DFT results

Ba4PbZr5O15 in Cmmm
functional: r²SCAN
electron effective mass: 0.56 m_0

tetragonal ZrGeO4 in I-4m2, no. 119
functional: DFT-LDA
remark: without LO-TO splitting
highest optical phonon frequency at Γ: 737 cm⁻¹
measured: ZrGeO4 (I41/a): highest zone-centre phonon 802 cm⁻¹ (powder, Raman spectroscopy)

monoclinic Ni3SeO6 in P2_1/c, no. 14
functional: PBE+U
magnetic moment: 0.2 Bohr magnetons per atom

monoclinic CGeSi10 in Cm, no. 8
functional: GGA-PBE
ΔEf: 0.1 eV atom⁻¹

trigonal AlIn2N3 in P-3m1, no. 164, constrained to the AlSc2N3 lattice
functional: HSE
calculated energy band gap: 2.8 eV

ZrSe in P63/mmc
functional: revPBE
calculated energy band gap: 0.0 eV

tetragonal Ge4SeTe3 in P4/mmm, no. 123
functional: MACE-MPA-0 (machine-learned potential)
bulk modulus: 52 GPa

RbAgI2 in P-3m1, at 4 GPa
functional: GGA-PBEsol
volumetric strain: -11.79 %